First-principles data

MgO (space group F-43m)
functional: DFT (PBE)
remark: without LO-TO splitting
highest-frequency Γ mode without LO–TO splitting: 478 cm^-1
observed: MgO (rocksalt, Fm-3m): highest zone-centre phonon 401 cm⁻¹ (powder, IR absorption)

trigonal Te (space group P3121), +1.5% uniaxial strain along [1-100]
functional: DFT (PBEsol)
remark: without LO-TO splitting
highest-frequency Γ mode without LO–TO splitting: 127 cm^-1
observed: unstrained Te (P3221): highest zone-centre phonon 141 cm⁻¹ (Raman at room temperature)

TiCuAl4 (space group Cmme)
functional: PET-MAD-S 1.6 (machine-learned potential)
remark: without LO-TO splitting
highest-frequency Γ mode without LO–TO splitting: 367 cm^-1

SnSSe (space group P-3m1), +1.5% biaxial strain in the (0001) plane, other dimensions held
functional: PBE+D3(BJ)
remark: without LO-TO splitting
highest-frequency Γ mode without LO–TO splitting: 310 cm^-1

ordered MoS1.5Te0.5 (space group P3m1), -1.5% uniaxial deformation along [0001]
functional: PET-OMat-S+D3(BJ) (machine-learned potential)
remark: without LO-TO splitting
highest-frequency Γ mode without LO–TO splitting: 447 cm^-1

Pb2HfZrO6 (space group P4/mmm)
functional: MACE-MPA-0 (machine-learned potential)
remark: without LO-TO splitting
highest-frequency Γ mode without LO–TO splitting: 740 cm^-1

ScPdC2 (space group P4/nmm)
functional: PET-OMat-S (machine-learned potential)
remark: without LO-TO splitting
highest-frequency Γ mode without LO–TO splitting: 1386 cm^-1

MoSiC2 (space group P-4m2)
functional: PET-OMat-S (machine-learned potential)
remark: without LO-TO splitting
highest-frequency Γ mode without LO–TO splitting: 685 cm^-1

TaGe (space group F-43m)
functional: DFT (PBE)
remark: without LO-TO splitting
highest-frequency Γ mode without LO–TO splitting: 234 cm^-1

AgGaSn (space group I4mm)
functional: MACE-MPA-0 (machine-learned potential)
remark: without LO-TO splitting
highest-frequency Γ mode without LO–TO splitting: 103 cm^-1

In2GaP3 (space group Imm2), -2.4% uniaxial deformation along [001]
functional: DFT (r2SCAN)
remark: without LO-TO splitting
highest-frequency Γ mode without LO–TO splitting: 368 cm^-1

silver(II) oxide (AgO) (space group P42/mmc), -0.8% (001) biaxial strain
functional: PET-OMAD-S (machine-learned potential)
remark: without LO-TO splitting
highest-frequency Γ mode without LO–TO splitting: 489 cm^-1

ordered Cs0.75Rb0.25F (space group Cmmm)
functional: PET-MAD-S 1.6 (machine-learned potential)
remark: without LO-TO splitting
highest-frequency Γ mode without LO–TO splitting: 240 cm^-1

tin dioxide (SnO2) (space group P42/nmc)
functional: DFT (PBE)
remark: without LO-TO splitting
highest-frequency Γ mode without LO–TO splitting: 682 cm^-1
observed: SnO2 (rutile (cassiterite), P42/mnm): highest zone-centre phonon 773 cm⁻¹ (Raman)

MoSi2-type AlAu2
functional: revPBE
remark: without LO-TO splitting
highest-frequency Γ mode without LO–TO splitting: 192 cm^-1

WPb2 (space group P6222), lattice parameters set to WSn2 values
functional: DFT (PBE)
remark: without LO-TO splitting
highest-frequency Γ mode without LO–TO splitting: 176 cm^-1

gallium nitride (GaN), -0.75% (0001) biaxial strain
functional: DFT (PBE)
remark: without LO-TO splitting
highest-frequency Γ mode without LO–TO splitting: 663 cm^-1
observed: unstrained GaN (P63mc): highest zone-centre phonon 692 cm⁻¹ (300 K, inelastic x-ray scattering)

AgNaSe (space group Pnma)
functional: PET-OMat-S (machine-learned potential)
remark: without LO-TO splitting
highest-frequency Γ mode without LO–TO splitting: 174 cm^-1

Cr2NCl (space group P3m1)
functional: PET-OMat-S (machine-learned potential)
remark: without LO-TO splitting
highest-frequency Γ mode without LO–TO splitting: 639 cm^-1

wurtzite CdO (space group P63mc), +3% biaxial strain in the (11-20) plane, other dimensions held
functional: DFT (PBEsol)
remark: without LO-TO splitting
highest-frequency Γ mode without LO–TO splitting: 409 cm^-1
observed: unstrained CdO (rocksalt, Fm-3m): highest zone-centre phonon 262 cm⁻¹ (infrared measurements)

CaMnF4 (space group I4/mcm), +2.4% (001) biaxial strain
functional: SevenNet-l3i5 (machine-learned potential)
remark: without LO-TO splitting
highest-frequency Γ mode without LO–TO splitting: 415 cm^-1

SnSeTe, sheet
functional: DFT (LDA)
remark: without LO-TO splitting
highest-frequency Γ mode without LO–TO splitting: 219 cm^-1

H2CdTiO4 (space group Pm)
functional: MACE-MPA-0 (machine-learned potential)
remark: without LO-TO splitting
highest-frequency Γ mode without LO–TO splitting: 3237 cm^-1

GaY2N3 (space group P3m1)
functional: PET-OMAD-S (machine-learned potential)
remark: without LO-TO splitting
highest-frequency Γ mode without LO–TO splitting: 632 cm^-1